Computed values

When RhMg₂B₆ in Cmmm is calculated with PBEsol, at 300 K with vibrations, the PBEsol volume at 300 K including vibrational effects is 9.40 Å³/atom.
We ran hybrid DFT (HSE06) on lithium potassium tungstate (KLiWO₄) in P6₃ and found that its calculated band gap is 6.18 eV.
When Be₂Rb₂Si₂O₇ in Pnn2 is calculated with DFT (r2SCAN), the high-frequency dielectric constant is 2.40, the frequency of the softest optical mode at the Brillouin-zone center is 27 cm⁻¹, the wavenumber of the highest vibrational mode at the Brillouin zone center with TO–LO splitting is 1195 cm⁻¹ and the mean polar phonon frequency is 109 cm⁻¹.
When Ca2CoFeO6 in R-3 is calculated with r2SCAN+U, the formation enthalpy is -2.04 eV per atom.
When Pt₂SrGe₂ in I4/mmm is calculated with DFT (r2SCAN), the hyperbolic bandwidth is 0.00 eV, the C* value in CIELAB colour space is 15, the lightness in CIE L*a*b* colour space is 73, the a* value is 0.00, the b* value is 15 and the minimum ħω_p over polarizations is 5.13 eV.
We ran DFT (r2SCAN) on WAl₂O₆ in P3̄1m and found that its volume is 9.3 Å³/atom.
When PdSeS in P2₁ is calculated with r2SCAN+rVV10, the volume is 20.6 Å³/atom.
We ran DFT (r2SCAN) on Cu₂Mg in Fd3̄m and found that its line resistivity at 8 nm linewidth and 300 K (square cross-section, r2SCAN) is 14.8 μΩ-cm.
We ran DFT-PBEsol on gallium sesquisulfide (Ga₂S₃) in Imm2 and found that its static ε_r is 10.0. As measured, Ga2S3 (γ, F-43m) has a static permittivity of 7.5 (298 K, infrared reflectivity).
We ran time-dependent LDA on Cs2MgMnCl6 in Fm-3m and found that its main EELS peak energy (TDDFT) is 21.9 eV.
We ran isotropic Eliashberg theory in r2SCAN on NaPt2H6 in P4/mmm and found that its isotropic Eliashberg T_c is 0.2 K.
We ran r2SCAN+rVV10 on sodium beryllium phosphate (NaBePO₄) in Pc and found that its volume is 12.4 Å³/atom. In the lab, NaBePO4 (P21/c) shows a volume of 10.74 Å³/atom (diffraction).
We ran DFT (r2SCAN) on ZrGeTe in P4/nmm and found that its ρ_ph(300 K) along the most conductive axis is 14.17 μΩ-cm.
When La4O4Se3 in Amm2 is calculated with DFT (r2SCAN), the high-frequency dielectric constant is 7.14, the frequency of the softest optical mode at the Brillouin-zone center is 42 cm⁻¹ and the wavenumber of the highest vibrational mode at the Brillouin zone center with TO–LO splitting is 508 cm⁻¹.
We ran r2SCAN, of the electrons alone, at long wavelengths on Ti₅Na₂O₁₁ in C2/m and found that its refractive index is 2.205 and its birefringence δ is 0.239.
We ran DFT (r2SCAN) on Ti₄LiSi₄ in C2/m and found that its volume is 14.7 Å³/atom.
We ran r2SCAN+rVV10 on ZnYCsTe₃ in Cmcm and found that its static ε_r is 11.2.
We ran DFT-PBE on Bi₂CdSr in I4/mmm and found that its formation enthalpy is -0.48 eV per atom.
When CaCdCl4 in R-3m is calculated with r2SCAN+rVV10, the volume is 26.0 Å³/atom.
When Tl2Pd3Se4 in Fmmm is calculated with r2SCAN+rVV10, the magnetic moment per atom is 0.00 Bohr magnetons per atom.
When Zn₃Hf in Pm3̄m is calculated with r2SCAN+rVV10, the density ρ is 9.86 g/cm³, the energy above the convex hull of competing phases is 22 meV atom⁻¹, the E_coh is 3.15 eV per atom and the total density of states (TDOS) at E_F is 0.56 per eV per atom.
We ran r2SCAN+rVV10 on Li2AlCl5 in P-1 and found that its volume is 21.3 Å³/atom.
When 1T-hafnium disulphide in P3̄m1 is calculated with QSGW with the vertex, the E_g (QSGW with vertex corrections) is 2.25 eV and the vertex-corrected QSGW direct band gap is 3.12 eV. Experimentally, it has a band gap of 2.0 eV (indirect).
We ran DFT (r2SCAN) on La2LuAl in Cmcm and found that its formation enthalpy is -0.21 eV per atom.